Within DFT-r2SCAN, glaserite-type K3YV2O8 is found to have an average volume per atom of 16.3 Å^3/atom. Experiment gives it a volume of 16.37 Å³/atom (293 K, diffraction). Within DFT-r2SCAN, Mg2CuAg in P4/mmm is found to have an average volume per atom of 16.6 Å^3/atom.